formula & space group & observed & method & result \\
\hline
CaC2-type barium peroxide & - & - & HSE & calculated direct gap E$_g$^dir 3.84 eV; calculated band gap with SOC 3.83 eV \\
alpha-gallium(III) oxide & R$\bar{3}$c, rhombohedral & Ga2O3 (C2/m): volume 10.44 Å³/atom (273 K, diffraction) & GGA-PBEsol & atomic volume 10 Å³/atom \\